At the GGA-PBE level, monoclinic Cr3Se4 ([010] axis strained uniaxially by -1%) shows a volume of 20 A^3/atom. When unstrained CdTe (F-43m) is measured, the volume is 34.01 Å³/atom (diffraction). At the r²SCAN level, cinnabar-phase cadmium(II) telluride (biaxially strained by +1.5% in the (0001) plane) shows a volume of 32 A^3/atom. At the GGA-PBEsol level, CdZnGe2O6 (space group No. 146) (fixed CdZnSn2O6 cell) shows a calculated bandgap energy of 0.8 eV. According to GGA-PBE, ordered W0.5Mo0.5Co3 (space group No. 187) ((11-20) biaxial strain, ε_∥ = +1.6%, ε_⊥ = 0) has an electronic DOS in a window of about ±0.2 eV centered on the Fermi energy of 0.742 states/eV per atom, a DOS spin polarization near E_F of -13.69 %, a maximum spin magnetic moment on a single atom of 0.418 μB, an E_strain of 10.92 meV per atom and a mean in-plane stress (negative in compression) of 9.436 GPa.